Formula; Symmetry; Case; Functional; Remark; Result; measured
half-Heusler TiIrAs; F-43m, No. 216; -; GGA-PBEsol; without LO-TO splitting; top optical phonon 256 cm-1; -
LaAl2B2; P-3m1; on the lattice of LaAl2C2; r²SCAN; -; resistivity times mean free path, ρλ (along c) 14.25 10⁻¹⁶ Ω m²; -
intermetallic BaZnSn; P6_3/mmc, No. 194; -; optB88-vdW; -; density of states within about 0.2 eV of the Fermi level 0.238 states/eV per atom; -
Pt5Au; P4/mmm; +1.2% biaxial strain in the (001) plane; BEEF-vdW; -; "density of states within about 0.2 eV of the Fermi level 1.562 states/eV per atom; energy relative to the unstrained cell 1.933 meV/atom; mean in-plane stress, positive in tension 1.538 GPa"; -
scandium zirconium nitride ScZrN2; P4/mmm, No. 123; uniaxial strain ∥ [110]: -1.5%, transverse dimensions constant; PET-OMAD-S (machine-learned potential); without LO-TO splitting; top optical phonon 570 cm-1; -
1T-vanadium diselenide; -; +2% [0001] uniaxial strain; LDA (VWN); -; "density of states within about 0.2 eV of the Fermi level 0.728 states/eV per atom; mean Fermi velocity 2.867 10⁵ m/s; spin polarisation near the Fermi level -0.03 %; largest spin moment on one atom 0.443 μB"; -
Pt5S3Se5Te2; P3m1, No. 156; under biaxial strain of -2% in the (0001) plane; rVV10; -; "density of states within about 0.4 eV of the Fermi level 0.307 states/eV per atom; energy relative to the unstrained cell 8.224 meV/atom; mean in-plane stress, positive in tension -3.054 GPa"; -
Sn7Se5Te2; R-3m, No. 166; sheared by +2.25% between the [11-20] and [0001] axes; HSE06; -; calculated band gap 0.00 eV; -
gallium carbide Ga4C3; R-3m, No. 166; under biaxial strain of +1.6% in the (0001) plane; GGA-PBEsol; -; "energy relative to the unstrained cell 7.611 meV/atom; mean in-plane stress, positive in tension 6.023 GPa"; -
β′-molybdenum trioxide; -; under biaxial strain of -2% in the (001) plane; r²SCAN; -; calculated smallest direct gap 2.198 eV; MoO3 (orthorhombic alpha-MoO3, Pnma): smallest direct gap 3.2 eV (nanostructure, diffuse reflectance spectroscopy)
Na3ClBr2; P-3m1, No. 164; -; MACE-MPA-0 (machine-learned potential); without LO-TO splitting; top optical phonon 227 cm-1; -
LaTlSe2; R-3m; -; LDA (VWN); -; calculated band gap 1.46 eV; -
barium platinum bismuth oxide BaPtBiO6; P312, No. 149; -1% [11-20] uniaxial strain; r²SCAN; without LO-TO splitting; top optical phonon 638 cm-1; -
KSeO2F; P21/m; -; r²SCAN; -; lowest optical phonon at the zone centre (negative if imaginary) 47.35 cm⁻¹; -
TiSe2Br2; C2/m, No. 12; -; HSE06+D3; -; lowest optical phonon at the zone centre (negative if imaginary) 57.11 cm⁻¹; -
zinc gallium selenide Zn3Ga2Se6; R3, No. 146; +2% [0001] uniaxial strain; PET-OMAD-S (machine-learned potential); -; "energy relative to the unstrained cell 2.686 meV/atom; uniaxial stress, positive in tension 1.813 GPa"; -
magnesium beryllium zinc oxide MgBeZn2O4; P3m1, No. 156; -; HSE06; -; calculated band gap 3.60 eV; -
CaBiO2I; I4mm, No. 107; fixed PbBiO2I cell; mBJ; -; median energy of the optical transitions 6.828 eV; -
ZrHf3Al2C2; P3m1; -; PET-OMAD-S (machine-learned potential); -; bulk modulus 125 GPa; -
Mg4OTe3; R3m; -; AM05; -; hole mass (harmonic mean over directions) 0.388 m_e; -
SiGe; R-3m; +3% biaxial strain in the (11-20) plane; PET-OMat-S (machine-learned potential); -; "energy relative to the unstrained cell 19.54 meV/atom; mean in-plane stress, positive in tension 4.532 GPa"; -
ruthenium silicide Ru5Si; Cmmm, No. 65; -; vdW-DF-cx; -; density of states within about 0.2 eV of the Fermi level 1.021 states/eV per atom; -
inverse perovskite La3AlC; -; fixed La3AlO cell; LDA; -; density of states within about 0.2 eV of the Fermi level 0.814 states/eV per atom; -
intermetallic TiRh5; Cmmm, No. 65; -; MACE-MPA-0 (machine-learned potential); -; energy of formation -0.41 eV/atom; -